Task: estimate the DFT (r2SCAN) result for TaWMoP3 (Cm).
Answer: volume 14.9 Å³/atom

Task: estimate the MACE-MPA-0 (machine-learned potential) result for Ni$_8$CN (#225).
Answer: shear modulus (Hill average) 82.22 GPa, Young's modulus (Hill average) 218.3 GPa, elastic constant C11 361.4 GPa, elastic constant C12 135.9 GPa, elastic constant C44 66.42 GPa and Poisson's ratio (Hill average) 0.328

Task: estimate the PET-OMAD-S (machine-learned potential) result for CdZnSSe (#156) (at 2 GPa).
Answer: lowest optical phonon at the zone centre (negative if imaginary) 31.42 cm⁻¹

Q: What does DFT-PBEsol give for In3AlGa2P6 (P31m) (+2% biaxial strain in the (0001) plane, other dimensions held) (remark: without LO-TO splitting)?
A: The top optical phonon is 394 cm-1.

Q: What does DFT-PBEsol give for PdCo$_2$MnNi$_4$ (#115)?
A: The density is 9.558 g/cm³, the mean distance to the nearest neighbour is 2.485 Å, the lattice constant a is 3.546 Å, the lattice constant c is 7.103 Å and the mean distance from the Pd site to its 12 nearest neighbours is 2.528 Å.

Q: What does MACE-MPA-0 (machine-learned potential) give for SnSiO$_4$ (#7) (remark: without LO-TO splitting)?
A: The top optical phonon is 1032 cm-1.

Task: estimate the vdW-DF-C09 result for FeCo$_3$PtNi$_3$ (#115) (remark: doubtful: it includes the strain energy of another functional's geometry).
Answer: energy of formation -0.03 eV/atom

Task: estimate the PBEsol+D3(BJ) result for AgCd$_2$CCl (#123).
Answer: volume 17.1 Å³/atom

Q: What does DFT-PBE give for wurtzite InN (#186) (at 3 GPa)?
A: The volume is 15.7 Å³/atom.
When InN (P63mc) at ambient pressure is measured, the volume is 15.39 Å³/atom (diffraction).

Task: estimate the DFT-PBEsol result for NbWMo (#42).
Answer: longest distance from Nb to its first shell of neighbours 2.787 Å

Task: estimate the SevenNet-0 (machine-learned potential) result for Sr$_2$HfTiO$_6$ (#38) (started as Cm).
Answer: volume 13.5 Å³/atom

Q: What does PBE+D3(BJ) give for AgSbF$_2$Br$_2$ (#99) (+0.5% biaxial strain in the (001) plane)?
A: The calculated band gap is 0.00 eV.

Q: What does PET-OMAD-S+D3(BJ) (machine-learned potential) give for W$_2$Se$_3$S (#8) (+0.8% biaxial strain in the (001) plane)?
A: The volume is 18.5 Å³/atom.

Q: What does HSE06@PBE give for pyrite-type RuS$_2$ (#205) (+0.75% biaxial strain in the (001) plane)?
A: The calculated smallest direct gap is 2.124 eV.
Experiment gives unstrained RuS2 (Pa-3) a smallest direct gap of 1.85 eV.

Task: estimate the MACE-MPA-0 (machine-learned potential) result for AgCoO2 (R-3m) (on the lattice of NaCoO2).
Answer: elastic constant C11 371.9 GPa, elastic constant C12 221.9 GPa, elastic constant C13 291.2 GPa, elastic constant C33 404.1 GPa and elastic constant C44 -10.57 GPa

Q: What does DFT-PBE give for α-Ge$_3$N$_4$?
A: The volume is 12.8 Å³/atom.

Q: What does DFT (r2SCAN) give for CuAsF$_4$ (#65) (at 8 GPa)?
A: The density of states within about 0.2 eV of the Fermi level is 0.433 states/eV per atom, the spin polarisation near the Fermi level is -67.22 % and the largest spin moment on one atom is 0.225 μB.

Task: estimate the DFT (LDA) result for TiSn2GeS4Se4 (C2, #5) (remark: doubtful: it relaxed to a cell whose proportions differ from the given one's by over 8%).
Answer: calculated band gap 0.77 eV

Q: What does DFT-PBEsol give for In (#229)?
A: The density of states within about 0.2 eV of the Fermi level is 0.454 states/eV per atom, the mean Fermi velocity is 15.36 10⁵ m/s, the elastic constant C11 is 42.19 GPa, the elastic constant C12 is 45.03 GPa and the elastic constant C44 is 12.06 GPa.

Task: estimate the DFT-PBEsol result for PbCdSe$_2$ (#166).
Answer: volume 25.3 Å³/atom

Task: estimate the PBE+U result for MgHgV$_3$O$_8$ (#186).
Answer: lattice constant a 5.986 Å and lattice constant c 10.23 Å

Q: What does DFT-PBE give for GaBSb$_2$ (#187) (remark: doubtful: it includes the strain energy of another functional's geometry)?
A: The energy of formation is 0.80 eV/atom.

Q: What does DFT-PBE give for In$_4$AlN$_3$Sb$_2$ (#8)?
A: The density of states within about 0.2 eV of the Fermi level is 0.250 states/eV per atom.

Q: What does hybrid DFT (HSE06) give for Y2TaNbO8 (C2) (-0.75% uniaxial strain along [001])?
A: The calculated band gap is 5.24 eV.

Task: estimate the GLLB-SC result for BaSrTi2O6 (Cm) (-1% biaxial strain in the (001) plane).
Answer: calculated band gap 3.93 eV
In experiments on Ba0.5Sr0.5TiO3 (alloy, Pm-3m), the optical gap is 3.96 eV (film).

Q: What does Stillinger-Weber (force field) give for CdHgSTe (#25) (-1% biaxial strain in the (001) plane)?
A: The volume is 28.7 Å³/atom.

Task: estimate the DFT (LDA) result for PbSnO2 (P4mm).
Answer: elastic constant C33 36.50 GPa, elastic constant C44 25.56 GPa and Poisson's ratio (Hill average) 0.281

Task: estimate the DFT-PBE result for Ba$_2$OCl$_2$ (#65).
Answer: mean electronic relative permittivity 3.380

Q: What does MACE-MPA-0 (machine-learned potential) give for Cu$_2$MgSiO$_4$ (#164)?
A: The energy of formation is -1.52 eV/atom.

Task: estimate the SevenNet-l3i5 (machine-learned potential) result for SnSi$_2$Ge$_3$ (#156) (+2% uniaxial strain along [0001]).
Answer: energy relative to the unstrained cell 2.541 meV/atom and uniaxial stress, positive in tension 1.673 GPa

Task: estimate the DFT-PBE result for 8H-SiC (+0.75% biaxial strain in the (0001) plane).
Answer: mean electron mass 0.39 m_e
In experiments on unstrained SiC (phase not stated), the electron mass is 0.6 m_e (mean value).

Task: estimate the Stillinger-Weber (force field) result for wurtzite HgS (P63mc) (-2.4% uniaxial strain along [11-20]).
Answer: energy relative to the unstrained cell 3.133 meV/atom and uniaxial stress, positive in tension -1.654 GPa